Within r2SCAN+rVV10, Tl₄Te₃Se (space group I4/mcm) is found to have a shear modulus of 14 GPa and a Young modulus of 36 GPa.
Within HSE06, AlZn₂AgO₄ (space group I-42m) is found to have a calculated minimum direct energy gap of 2.38 eV, a calculated band-gap energy (incl. SOC) of 1.86 eV, a density of 5.59 g/cc and an energy above the convex hull of competing phases of 87 meV atom⁻¹.
Within r²SCAN, SrZr2O5 (space group Cmcm) is found to have a shear modulus of 59 GPa and a Young modulus of 157 GPa.
orthoenstatite magnesium metasilicate was studied in r²SCAN, where its atomic volume equals 10.4 Å^3/atom. In the lab, it shows a volume of 10.42 Å³/atom (diffraction).
Within r²SCAN, RuGe₂ (space group C2/m) is found to have a density of 8.76 g/cc, an energy above the convex hull of competing phases of 46 meV atom⁻¹, an energy of cohesion of 4.91 eV per atom and a density of states at the Fermi level of 0.16 per eV per atom.
Y₆Ca₂SrO₁₂ (space group P-6) (temperature: 300, mass of: Sr, mass: 137.3) was studied in Boltzmann equation in r2SCAN, with Sr's mass set to 137.3, where its orientation-averaged phonon thermal conductivity at 300 K from the Boltzmann transport equation using r²SCAN and a modified mass for one element equals 1.73 W/(m·K), its largest principal value of the r2SCAN BTE lattice thermal conductivity tensor at 300 K with the mass of one element artificially altered equals 2.86 W/(m·K), its κ_lat along the lowest-conductivity axis (T = 300 K, BTE, r²SCAN, mass of one atomic species changed) equals 1.17 W/(m·K), its κ_lat anisotropy ratio (max/min) at 300 K from the r2SCAN phonon BTE with mass substitution on a single element equals 2.44, its orientationally averaged lattice thermal conductivity κl at 300 K with monoisotopic elements and mass substitution on one species (Peierls–Boltzmann equation, r2SCAN) equals 1.74 W/(m·K) and its average phonon linewidth-to-frequency ratio at 300 K from the r2SCAN Boltzmann transport equation with the mass of one element modified equals 6.46 %.
MgGeTeO₆ (space group P-31c) was studied in r²SCAN, where its E_form equals -1.79 eV per atom.
Within r²SCAN, Zn₄Cu₂Sr₉O₁₄ (space group C2/m) is found to have a r2SCAN electronic dielectric constant of 3.92.